Calculated properties

* δ-MoN (P63mc), neutral point defect N(i), cell size N_atoms = 32: GGA-PBEsol near-Fermi-level density of states (DOS, window half-width ≈ 0.4 eV) 0.420 states/eV per atom
* Ti-Rh-Cu-Al compound Ti2Rh5Cu2Al5 (P4mm): optB88-vdW (remark: doubtful: it includes the strain energy of another functional's geometry) E_f -0.8 eV atom⁻¹
* ordered YSc1.5Al0.5N3 (P3m1), neutral point defect Vac(Y) (site 2 of 2), relative to the pure elements, supercell of 36 atoms: DFT-LDA formation energy 8.8 eV
* (11-20) ordered Mg0.5Zn0.5Se surface (R3m), slab thickness = 8.3 Å: GGA-PBE surface energy per unit area 0.4 J m⁻²
* SnMoS2Se2 (P3m1), point defect Nb(Sn), 1/4 substitution: PET-OMat-S (machine-learned potential) (remark: doubtful: it includes the strain energy of another functional's geometry) substitutional energy -2.5 eV
* (1 0 0) ordered Hf0.5Zr0.5Se2 surface (I-4m2), slab thickness = 5.3 Å: PET-OMat-S (machine-learned potential) surface energy per unit area 0.1 J m⁻²
* (11-20) BAlAsBi surface (R3m), slab thickness = 3.9 Å: HSE06@PBE E_vac − E_CBM 3.5 eV
* indium telluride (InTe) (P63/mmc), nanosheet, thickness of 3 layers: HSE06 hybrid DFT calculated band gap 1.2 eV [expt.: InTe (P63/mmc): band gap 2.1 eV (film, 1 layer, scanning tunnelling spectroscopy)]
* GeSb2Te4 (R3m), nanosheet, 1-layer-thick film: PET-MAD-S 1.6 (machine-learned potential) (remark: doubtful: it includes the strain energy of another functional's geometry) E_f -0.1 eV atom⁻¹
* (1 1 0) B3 AlAs surface, slab thickness = 16.2 Å: GGA-PBE surface energy per unit area 0.7 J m⁻²
* ordered Hf0.75Ti0.25O2 (P-43m), point defect Ta(Ti), 1/4 substitution: GGA-PBE total spin magnetic moment of the cell 1 μB, largest atomic spin magnetic moment 0.230 μB
* GeSiN2S (Cm): GGA-PBE electron band mass 0.45 m0
* r-BN, nanosheet, 1-layer-thick film: rev-vdW-DF2 cleavage energy Ecl 0.4 J m⁻²
* ordered Ge2.5Si0.5N4 (Pm), neutral point defect Vac(N) (site 3 of 8), cell size N_atoms = 28: GGA-PBEsol average outward movement of the atoms coordinating the defect site -0.094 Å, max. displacement of host atoms 0.108 Å
* cobalt copper oxide (CoCuO4) (Cmmm): revPBE near-Fermi-level density of states (DOS, window half-width ≈ 0.2 eV) 0.709 states/eV per atom, spin polarization near the Fermi level -22.49 %, largest atomic spin magnetic moment 0.969 μB
* ordered Sn0.5Ge0.5Al0.5In0.5O3 (R3): DFT-LDA hole eff. mass (directional harmonic avg.) 1.526 m0